Simulation summary

| crystal | space group | system | theory | remark | computed band gap [eV] | experimental value |
|---|---|---|---|---|---|---|
| TiTa2CN2 | P-3m1 | - | WC | - | 0.00 | - |
| TiPbO₃ | R3m, No. 160 | +1% [0001] uniaxial strain | GGA-PBE | - | 2.51 | - |
| Cu2ZnHfS4 | I-4 | +1% uniaxial strain along [110] | GGA-PBEsol | - | 1.29 | - |
| Ga₃InAs₂Sb₂ | Amm2, No. 38 | +4.5% (010) biaxial strain | HSE | doubtful: the step to a band edge, which was taken from another method's bands, may not hold here | 0.00 | - |
| Mo2SSe3 | P-3m1 | - | HSE | - | 0.94 | - |
| GeSb₂SeTe₃ | Imm2, No. 44 | - | MS2 | - | 0.00 | - |
| ReMnCa₃Se₇ | I4mm, No. 107 | - | GGA-PBE | - | 0.00 | - |
| rock-salt AgCl | Fm-3m | - | GW (G₀W₀@LDA) | - | 2.38 | band gap 3.2 eV (rock-salt, 300 K, indirect) |
| cubic perovskite SnPbO₃ | - | - | GGA-PBE | - | 0.95 | SnPbO3 (Fd-3m): band gap 2.8 eV (powder, UV-vis diffuse reflectance) |
| Zr₂LaNaO₆ | Fm3̄m, No. 225 | - | PBE0@PBE | - | 5.37 | - |
| GaMn₃ | Pm3̄n, No. 223 | +1% [111] uniaxial strain | revPBE | - | 0.00 | unstrained GaMn3 (tetragonal DO22, I4/mmm): band gap 0 eV (a metal, no gap) |
| GeSiO₄ | Cmmm, No. 65 | - | HSE06@PBE | - | 4.63 | - |
| ZnMgSe₂ | Cm, No. 8 | - | GGA-PBE | - | 1.87 | - |
| InSe | - | sheet | HSE06@PBE | - | 2.06 | - |
| HfZr2TiO8 | I-42m | +1.5% uniaxial strain along [110] | rev-vdW-DF2 | - | 3.38 | - |
| ZrWMo2S8 | Pmm2 | -1% uniaxial strain along [100] | PBE+D3(BJ) | - | 0.00 | - |
| Ge2Ga2Te5 | R3m | +1.5% biaxial strain in the (0001) plane, other dimensions held | LDA | - | 0.00 | - |
| Mg3CdZn2O6 | Cm | +2.4% biaxial strain in the (001) plane | PBEsol+D3 | - | 1.57 | - |
| HgMg₃O₄ | Cmmm, No. 65 | - | HSE06@PBE | - | 2.06 | - |
| marcasite-type RuP2 | Pnnm | +1% uniaxial strain along [100] | HSE06@PBE | - | 0.90 | unstrained RuP2 (Pnnm): band gap 1.0 eV (powder, 300 K, handbook value) |
| NbInO₄ | Cmmm, No. 65 | +2.4% (010) biaxial strain | HSE06@PBE | - | 3.90 | - |
| zinc-blende InAs | F-43m | +1.5% biaxial strain in the (110) plane | r²SCAN | - | 0.00 | unstrained InAs (zinc blende, F-43m): band gap 0.36 eV |
| zinc-blende BP | F4̄3m, No. 216 | - | HSE06@PBE | - | 2.00 | band gap 2.0 eV (298 K) |
| Tl₃Ge | P6₃/mmc, No. 194 | cell parameters taken from Tl₃Pb | LDA | - | 0.00 | - |